{"formula": "thortveitite-type In2Ge2O7", "sg": "No. 12", "xc": "MACE-MPA-0 (machine-learned potential)", "cell volume per atom [Å3/atom]": 13, "experiment": "volume = 12.73 Å³/atom (300 K, diffraction)"}
{"formula": "Mg2CdZnO4", "sg": "Cm", "case": "(010) surface, 6.7 Å film", "xc": "HSE06", "theoretical Eg^dir [eV]": 3.220}